KSiH3 (Pnma): calculated and measured properties

Volume: calculated: HSE06+D3 14.76 Å³/atom; r²SCAN+rVV10 15.31 Å³/atom; HSEsol 15.29 Å³/atom | expt.: 16.26 Å³/atom (diffraction)